{"formula": "strontium nitride hydride (Sr2NH)", "sg": "R-3m", "xc": "PBEsol", "volumetric mass density [g cm⁻³]": 4.100, "mean NN distance [angstrom]": 2.627, "unit-cell edge length a [angstrom]": 3.773, "cell length c [angstrom]": 18.75, "H-site bond length averaged over the 6 nearest neighbours [angstrom]": 2.804}
{"formula": "dihafnium silicide (Hf2Si)", "sg": "I4/mcm", "experiment": "density 11.49 g/cm³ (Al2Cu type), a = 6.48, c = 5.21 Å (tetragonal)", "xc": "PBEsol", "volumetric mass density [g cm⁻³]": 11.73, "mean NN distance [angstrom]": 2.706, "unit-cell edge length a [angstrom]": 6.507, "cell length c [angstrom]": 5.150, "Hf-site bond length averaged over the 15 nearest neighbours [angstrom]": 3.146}
{"formula": "Mo2NbTa", "sg": "Fm-3m", "xc": "PBEsol", "volumetric mass density [g cm⁻³]": 11.86, "mean NN distance [angstrom]": 2.767, "unit-cell edge length a [angstrom]": 6.389, "Nb-site bond length averaged over the 8 nearest neighbours [angstrom]": 2.767}
{"formula": "GaSc2Cu3O6", "sg": "C2/m", "xc": "PBEsol", "volumetric mass density [g cm⁻³]": 5.114, "mean NN distance [angstrom]": 1.887, "unit-cell edge length a [angstrom]": 5.430, "cell parameter along the b axis [angstrom]": 9.404, "cell length c [angstrom]": 5.961, "conventional unit cell angle β [deg]": 107.8}
{"formula": "rock-salt barium sulfide", "case": "under biaxial strain of -2.4% in the (110) plane", "experiment": "unstrained BaS (cubic, Fm-3m): density 4.25 g/cm³ (298 K)", "xc": "PBEsol", "volumetric mass density [g cm⁻³]": 4.547, "mean NN distance [angstrom]": 3.094, "minimum distance from S to its nearest neighbors [angstrom]": 3.094, "distance from S to its farthest first-shell neighbor [angstrom]": 3.163, "εzz (z normal to the (110) plane) [%]": 1.873}
{"formula": "Sc4Sb3P", "sg": "Pm-3m", "xc": "PBEsol", "volumetric mass density [g cm⁻³]": 5.216, "mean NN distance [angstrom]": 2.841, "unit-cell edge length a [angstrom]": 5.682, "average nearest-neighbor distance around Sb (CN = 6) [angstrom]": 2.841, "average nearest-neighbor distance around P (CN = 6) [angstrom]": 2.841}
{"formula": "cristobalite-type germanium dioxide", "sg": "P4_12_12", "experiment": "a = 4.99, c = 7.06 Å (α-cristobalite type); GeO2 (phase not stated): density 4.228 g/cm³ (given as specific gravity)", "xc": "PBEsol", "volumetric mass density [g cm⁻³]": 3.899, "mean NN distance [angstrom]": 1.753, "unit-cell edge length a [angstrom]": 4.981, "Ge-site bond length averaged over the 4 nearest neighbours [angstrom]": 1.754}
{"formula": "TiOS", "sg": "P2_13", "xc": "PBEsol", "volumetric mass density [g cm⁻³]": 4.106, "mean NN distance [angstrom]": 2.110, "unit-cell edge length a [angstrom]": 5.374, "Ti-site bond length averaged over the 3 nearest neighbours [angstrom]": 1.958}
{"formula": "ScC2", "sg": "P6/mmm", "xc": "r2SCAN", "volumetric mass density [g cm⁻³]": 4.532, "mean NN distance [angstrom]": 1.894, "unit-cell edge length a [angstrom]": 2.768, "cell length c [angstrom]": 3.810, "C-site bond length averaged over the 3 nearest neighbours [angstrom]": 1.598}
{"formula": "Heusler GaNi2Zr", "experiment": "a = 6.098 Å (cubic L2_1 Heusler, powder X-ray diffraction)", "xc": "PBEsol", "volumetric mass density [g cm⁻³]": 8.419, "mean NN distance [angstrom]": 2.612, "unit-cell edge length a [angstrom]": 6.033, "Zr-site bond length averaged over the 8 nearest neighbours [angstrom]": 2.612}
{"formula": "CuAgCoMo", "sg": "F-43m", "xc": "PBEsol", "volumetric mass density [g cm⁻³]": 10.23, "mean NN distance [angstrom]": 2.581, "unit-cell edge length a [angstrom]": 5.961, "Ag-site bond length averaged over the 12 nearest neighbours [angstrom]": 2.714}
{"formula": "AlCuRu2", "sg": "Fm-3m", "xc": "r2SCAN", "volumetric mass density [g cm⁻³]": 9.368, "mean NN distance [angstrom]": 2.564, "unit-cell edge length a [angstrom]": 5.920, "Ru-site bond length averaged over the 12 nearest neighbours [angstrom]": 2.696}
{"formula": "K2CuP", "sg": "Cmcm", "xc": "PBEsol", "volumetric mass density [g cm⁻³]": 2.818, "mean NN distance [angstrom]": 2.762, "unit-cell edge length a [angstrom]": 9.783, "cell parameter along the b axis [angstrom]": 7.341, "cell length c [angstrom]": 5.668, "Cu-site bond length averaged over the 2 nearest neighbours [angstrom]": 2.223}
{"formula": "Ni2AlBe", "sg": "Fm-3m", "xc": "PBEsol", "volumetric mass density [g cm⁻³]": 6.168, "mean NN distance [angstrom]": 2.376, "unit-cell edge length a [angstrom]": 5.487, "average nearest-neighbor distance around Be (CN = 8) [angstrom]": 2.376, "average nearest-neighbor distance around Al (CN = 8) [angstrom]": 2.376}
{"formula": "osmium (Os)", "sg": "P6_3/mmc", "experiment": "density 22.6 g/cm³ (hcp, 293 K), a = 2.735, c = 4.319 Å (hcp, 298 K)", "xc": "PBEsol", "volumetric mass density [g cm⁻³]": 22.71, "mean NN distance [angstrom]": 2.670, "unit-cell edge length a [angstrom]": 2.730, "cell length c [angstrom]": 4.310, "Os-site bond length averaged over the 12 nearest neighbours [angstrom]": 2.700}
{"formula": "Rh2SrP2", "sg": "I4/mmm", "experiment": "a = 3.937, c = 11.715 Å (single crystal, 297.9 K, single-crystal X-ray diffraction)", "xc": "PBEsol", "volumetric mass density [g cm⁻³]": 6.622, "mean NN distance [angstrom]": 2.514, "unit-cell edge length a [angstrom]": 3.901, "cell length c [angstrom]": 11.71, "Sr-site bond length averaged over the 20 nearest neighbours [angstrom]": 3.470}
{"formula": "ScGaN2", "sg": "P3m1", "xc": "PBEsol", "volumetric mass density [g cm⁻³]": 4.633, "mean NN distance [angstrom]": 1.984, "unit-cell edge length a [angstrom]": 3.359, "cell length c [angstrom]": 5.235, "Sc-site bond length averaged over the 4 nearest neighbours [angstrom]": 2.060}
{"formula": "SnCr3", "sg": "Pm-3n", "xc": "PBEsol", "volumetric mass density [g cm⁻³]": 8.613, "mean NN distance [angstrom]": 2.436, "unit-cell edge length a [angstrom]": 4.731, "Sn-site bond length averaged over the 12 nearest neighbours [angstrom]": 2.645}
{"formula": "K4IBr3", "sg": "Pm-3m", "xc": "PBEsol", "volumetric mass density [g cm⁻³]": 2.896, "mean NN distance [angstrom]": 3.347, "unit-cell edge length a [angstrom]": 6.693, "average nearest-neighbor distance around I (CN = 6) [angstrom]": 3.347, "average nearest-neighbor distance around Br (CN = 6) [angstrom]": 3.347}
{"formula": "RuGe2", "sg": "I4/mmm", "xc": "PBEsol", "volumetric mass density [g cm⁻³]": 9.241, "mean NN distance [angstrom]": 2.643, "unit-cell edge length a [angstrom]": 3.289, "cell length c [angstrom]": 8.185, "Ge-site bond length averaged over the 14 nearest neighbours [angstrom]": 2.874}
{"formula": "half-Heusler SnCoV", "xc": "PBEsol", "volumetric mass density [g cm⁻³]": 8.068, "mean NN distance [angstrom]": 2.481, "unit-cell edge length a [angstrom]": 5.731, "V-site bond length averaged over the 4 nearest neighbours [angstrom]": 2.481}
{"formula": "thallium tantalum selenide (Tl3TaSe4)", "sg": "I-43m", "xc": "r2SCAN", "volumetric mass density [g cm⁻³]": 7.268, "mean NN distance [angstrom]": 2.723, "unit-cell edge length a [angstrom]": 7.975, "average Se-site bond length (first coordination sphere) [angstrom]": 2.403}
{"formula": "silver aluminate (AgAlO2)", "sg": "P6_3/mmc", "experiment": "a = 2.896, c = 12.219 Å (diffraction)", "xc": "PBEsol", "volumetric mass density [g cm⁻³]": 6.303, "mean NN distance [angstrom]": 1.964, "unit-cell edge length a [angstrom]": 2.883, "cell length c [angstrom]": 12.21, "Al-site bond length averaged over the 6 nearest neighbours [angstrom]": 1.921}
{"formula": "HfNi2Ga", "sg": "Fm-3m", "experiment": "a = 6.045 Å (diffraction)", "xc": "PBEsol", "volumetric mass density [g cm⁻³]": 11.28, "mean NN distance [angstrom]": 2.595, "unit-cell edge length a [angstrom]": 5.994, "Hf-site bond length averaged over the 8 nearest neighbours [angstrom]": 2.595}